DFT results

wurtzite CdSe by hybrid DFT (HSE06) -> stiffness matrix element C33 81.2 GPa, stiffness matrix element C44 14.1 GPa, stiffness matrix element C66 15.7 GPa; vs observed: C33 = 81.7 GPa (hexagonal, 298 K, ultrasound), C44 = 13.17 GPa (hexagonal, single crystal, constant electric field), C66 = 14.41 GPa (single crystal, 298 K)
orthorhombic IrSe2 [Pnma, No. 62] by HSEsol -> computed lowest direct bandgap 1.15 eV
cubic Sr(NO3)2 [Pa-3, No. 205] by HSE06+D3 -> ion-clamped dielectric constant 2.41; vs observed: electronic permittivity = 2.46
stannite Cu2CoSnS4 by DFT (PBEsol) (remark: in its own antiferromagnetic order) -> magnetic moment per atom 0.00 μB per atom
alpha-Cr by rev-vdW-DF2 -> spin contribution to the Cr magnetic moment 0.76 μB; vs observed: ordered moment = 0.59 μB (bcc, spin-density-wave antiferromagnet, for Cr)
cubic Eu3S4 [I-43d, No. 220] by revPBE+D3 -> volume 21.3 A^3/atom; vs observed: volume = 22.14 Å³/atom (diffraction)
cubic perovskite BaTiO3 by HSE06+D3 -> G_iso 131 GPa, orientation-averaged Young's modulus 323 GPa, isotropic Poisson's ratio 0.228, stiffness matrix element C11 350 GPa, stiffness matrix element C12 122 GPa, stiffness matrix element C13 122 GPa; vs observed: Young's modulus = 120 GPa (cubic, ceramic, above Tc), C11 = 214 GPa (cubic), C12 = 140 GPa (cubic); BaTiO3 (P4mm): Poisson's ratio = 0.3 (ceramic, poled, 5.55 g/cm3); BaTiO3 (tetragonal, P4mm): shear modulus = 67 GPa (polycrystal, 293 K)
CsCl-type TiFe by B3LYP -> G_iso 132 GPa, orientation-averaged Young's modulus 325 GPa, isotropic Poisson's ratio 0.230, stiffness matrix element C11 429 GPa, stiffness matrix element C12 86.7 GPa, stiffness matrix element C13 86.7 GPa; vs observed: C11 = 310 GPa (B2 (CsCl type), ultrasonic resonance and velocity), C12 = 86 GPa (B2 (CsCl type), ultrasonic resonance and velocity)
cubic CdS [F-43m, No. 216] by RPBE -> E_f -0.64 eV/atom; vs observed: formation enthalpy = -147.6 kJ/mol, or -0.7651 eV/atom (powder, 298 K, oxide melt drop solution calorimetry)
cubic perovskite CsPbCl3 by MS2 -> incompressibility 25 GPa; vs observed: bulk modulus = 20.5 GPa (cubic perovskite, single crystal, 323 K, adiabatic, Hill average from single-crystal elastic constants, ultrasonic pulse)
monoclinic TlGaSe2 by r²SCANh -> computed band-gap energy 2.18 eV; vs observed: band gap = 1.93 eV
wurtz-kesterite Li2ZnSnSe4 by LAK -> volume 25.9 A^3/atom; vs observed: volume = 24.45 Å³/atom (296 K, diffraction)
marcasite-type RuSb2 [Pnnm], on the r2SCAN structure by PBE0 -> computed lowest direct bandgap 1.52 eV; vs observed: smallest direct gap = 0.79 eV (orthorhombic marcasite-type, single crystal, along c, infrared reflectivity)
gray tin (Sn) by PBE+D3 -> volume 35.5 A^3/atom; vs observed: volume = 34.19 Å³/atom (diffraction)
nickelphosphide (Ni3P) by PBEsol, at 300 K with vibrations, on the crystal relaxed again in that -> volume 10.7 A^3/atom; vs observed: volume = 10.98 Å³/atom (diffraction)
monoclinic CrP4 [C2/c, No. 15] by vdW-DF-cx -> a 5.174 Å, unit-cell edge length b 10.684 Å, lattice parameter c 5.651 Å, unit-cell angle β 110.18 deg; vs observed: a = 5.191, b = 10.76, c = 5.771 Å (on the paper's own axes)